Calculated properties

Q: What does DFT-PBE give for Fe3TlTe3 (space group P63/m) (+2.4% uniaxial strain along [0001])?
A: The calculated band gap is 0.00 eV.

Q: What does MACE-MPA-0 (machine-learned potential) give for ordered Mg0.5Zn0.5O (space group P4/nmm, tetragonal)?
A: The volume is 9.9 Å³ per atom.

Q: What does rSCAN give for CdSiO3 (space group R-3c, rhombohedral)?
A: The volume is 9.2 Å³ per atom.
In experiments on CdSiO3 (P21/c), the volume is 12.62 Å³/atom (293 K, diffraction).

Task: estimate the DFT-PBEsol result for TiAl2 (space group P-3m1, trigonal).
Answer: calculated band gap 0.00 eV

Task: estimate the HSE06@PBE result for MgCd2Te3 (space group P3m1) (+2% biaxial strain in the (0001) plane, other dimensions held).
Answer: calculated smallest direct gap 1.713 eV

Task: estimate the DFT-PBE result for InAlO3 (space group R32, rhombohedral) ((11-20) biaxial strain, ε = -2.25%).
Answer: lattice constant a 5.177 Å, lattice constant c 13.45 Å, density 5.937 g/cm³, mean distance to the nearest neighbour 1.960 Å, shortest distance from Al to its first shell of neighbours 1.895 Å and longest distance from Al to its first shell of neighbours 1.988 Å

Task: estimate the DFT-PBEsol result for TiO2 (space group P3221, trigonal) ((0001) biaxial strain, ε = -1.5%).
Answer: mean electron mass 1.16 electron masses
Experiment gives unstrained TiO2 (anatase, I41/amd) an electron mass of 1 m_e (single crystal).

Task: estimate the DFT (LDA) result for ordered LuIn0.5Ga0.5O3 (space group P-3m1, trigonal).
Answer: mean electron mass 0.24 electron masses